| Compound | Space group | Method | Remark | Result | experimental value |
|---|---|---|---|---|---|
| Na2AsBr5 | C2, monoclinic | HSE06 | - | computed band gap 2.46 eV | - |
| KNa2BN2 | I4/mmm | r2SCAN shifted to the HSE06 gap | - | refractive index at long wavelengths 1.75; electronic permittivity 3.08; refractive index at 589 nm 1.79; birefringence at long wavelengths 0.187; birefringence at 589 nm 0.202; Abbe number 28 | - |
| Sn4As3 | R-3m, rhombohedral | r2SCAN+rVV10 | - | bulk modulus 55 GPa | - |
| AlAmO3 | I4/mcm, tetragonal | r2SCAN | - | formation energy -3.29 eV per atom | - |
| RbCO2N5 | Cc, monoclinic | GW (G0W0 from r2SCAN) | - | computed band gap 6.45 eV | - |
| EuZn2Si2 | I4/mmm, tetragonal | r2SCAN | - | reflectance (450 nm) 49 %; reflectance (550 nm) 51 %; reflectance (633 nm) 51 %; reflectance (650 nm) 50 % | - |
| ScZr2Cu | P4mm, tetragonal | r2SCAN | metallic, and in good metals electrons carry most of the heat | bulk over shear modulus 2.01; longitudinal sound speed 5.00 km/s; transverse sound speed 2.73 km/s; mean sound speed 3.05 km/s; Debye temperature 332 K; minimum lattice thermal conductivity 0.78 W/(m K) | - |
| K10Po4Se | I4/m | r2SCAN+rVV10 | - | mean Bader basin volume (K) 26.0 Å³; mean Bader basin volume (Po) 77.3 Å³; mean Bader basin volume (Se) 59.0 Å³ | - |
| CuCrP2S6 | P21/c, monoclinic | r2SCAN+rVV10 | - | elastic constant (C44) 9.3 GPa; elastic constant (C55) 8.8 GPa; elastic constant (C66) 45.3 GPa; elastic constant (C15) 0.2 GPa; elastic constant (C25) -1.2 GPa; elastic constant (C35) -0.7 GPa | - |
| NaCdZr2F11 | C2/m, monoclinic | r2SCAN with spin–orbit coupling | - | r2SCAN gap with the coupling 6.76 eV | - |
| C3H5ClN4O4 | P21/c, monoclinic | r2SCAN+rVV10 | - | hole mass (along b) 19 m_e; hole mass (along c) 20 m_e | - |
| Ba4GeN4 | P-1, triclinic | r2SCAN | - | elastic constant (C24) 1.2 GPa; elastic constant (C25) 0.0 GPa; elastic constant (C26) -2.1 GPa; elastic constant (C34) 2.9 GPa; elastic constant (C35) -10.7 GPa; elastic constant (C36) -3.8 GPa | - |
| Mo3Rh5 | Amm2 | r2SCAN | - | volume 14.2 Å³ per atom | - |
| TiWIr6 | P-6m2, hexagonal | r2SCAN | - | electrons per atom (filled shells, Ti 3d) 2.9; band centre from the Fermi level (filled shells, Ti 3d) -2.59 eV; electrons per atom (filled shells, W 5d) 4.9; band centre from the Fermi level (filled shells, W 5d) -3.78 eV; electrons per atom (filled shells, Ir 5d) 7.8; band centre from the Fermi level (filled shells, Ir 5d) -3.74 eV | - |
| Y2Rh3PtSi4 | P-4m2 | r2SCAN | - | permittivity at 633 nm (ε1) -4.0; permittivity at 633 nm (ε2) 14 | - |
| BaAgSb | R3m, rhombohedral | r2SCAN+rVV10 | - | mean Bader basin volume (Ba) 29.1 Å³; mean Bader basin volume (Ag) 26.3 Å³; mean Bader basin volume (Sb) 41.4 Å³ | - |
| Zn3B7O13F boracite | - | r2SCAN | - | electron density of states mass 0.67 m_e; effective density of conduction states at 300 K 1.4e+19 per cm³; distance to the next conduction band 1.11 eV; hole mass 6.9 m_e; hole density of states mass 9.5 m_e; effective density of valence states at 300 K 7.4e+20 per cm³ | - |
| C4H14N2O7S2Zn | P-1, triclinic | r2SCAN+rVV10 | - | elastic constant (C11) 33.9 GPa; elastic constant (C12) 17.8 GPa; elastic constant (C13) 16.1 GPa; elastic constant (C22) 43.0 GPa; elastic constant (C23) 15.5 GPa; elastic constant (C33) 43.3 GPa | - |
| Rb2TlNpCl6 | P21/c, monoclinic | r2SCAN+U | - | sizes of spin moments (with spin-orbit coupling, Np) 3.57 μB; net spin moment (with spin-orbit coupling) 3.88 μB per formula unit | - |
| RbVCl2F | P4/mmm, tetragonal | r2SCAN+U shifted to the HSE06 gap | - | refractive index at 589 nm (across c) 1.74; refractive index at 589 nm (along c) 1.65 | - |
| YNi6Sn6 | Immm, orthorhombic | r2SCAN | - | states at the Fermi level per eV per atom of its element (Y 4d) 0.54; states at the Fermi level per eV per atom of its element (Ni 3d) 0.49; states at the Fermi level per eV per atom of its element (Sn 5s) 0.032; states at the Fermi level per eV per atom of its element (Sn 5p) 0.19 | - |
| NpO2 | Fm-3m, cubic | r2SCAN+U | - | mean Bader charge (Np) 2.57 e; mean Bader charge (O) -1.28 e | - |
| freieslebenite (AgPbSbS3) | - | r2SCAN | - | volume 24.3 Å³ per atom | volume 23.82 Å³/atom (diffraction) |
| KY(SeO3)2 | Pnma, orthorhombic | r2SCAN | - | distance to the next valence band 0.09 eV | - |
| BaPt2Ga | P63/mmc, hexagonal | r2SCAN | - | interband ε2 (0.5 eV) 87; interband ε2 (0.75 eV) 37; interband ε2 (1 eV) 16; interband ε2 (1.25 eV) 10; interband ε2 (1.5 eV) 12; interband ε2 (2 eV) 8.2 | - |
| MgCoSi2 | Cmcm, orthorhombic | r2SCAN | - | volume 13.6 Å³ per atom | - |
| C6H20N2O9Pt | P-1, triclinic | HSE06 | - | computed least direct gap 4.67 eV; computed band gap with spin-orbit coupling 4.71 eV; computed least direct gap with spin-orbit coupling 4.71 eV | - |
| WPd14Cu | P4/mmm, tetragonal | r2SCAN | - | states at the Fermi level per eV per atom of its element (W 5d) 0.77; states at the Fermi level per eV per atom of its element (Pd 4d) 0.77; states at the Fermi level per eV per atom of its element (Cu 3d) 0.20 | - |
| Na2Pb3Te4 | C2/m, monoclinic | r2SCAN+rVV10 | - | electron density of states mass 1.3 m_e; effective density of conduction states at 300 K 3.6e+19 per cm³; distance to the next conduction band 0.58 eV; hole mass 0.48 m_e; hole density of states mass 1.2 m_e; effective density of valence states at 300 K 3.3e+19 per cm³ | - |
| Ba2Pd4PtBi3 | P-4m2, tetragonal | r2SCAN+rVV10 | - | states at Fermi level with spin-orbit coupling 0.62 per eV per atom | - |
| Ti2VNi | P4/mmm | r2SCAN | - | resistivity times mean free path along worst axis 19.5 ×10⁻¹⁶ Ω m² | - |
| Zn2GaCr3Te8 | R-3m, rhombohedral | r2SCAN+rVV10 | - | electrons per atom (filled shells, Zn 3d) 10; band centre from the Fermi level (filled shells, Zn 3d) -7.47 eV; electrons per atom (filled shells, Ga 4s) 1.2; band centre from the Fermi level (filled shells, Ga 4s) -6.95 eV; electrons per atom (filled shells, Ga 4p) 1.9; electrons per atom (filled shells, Cr 3d) 4.8 | - |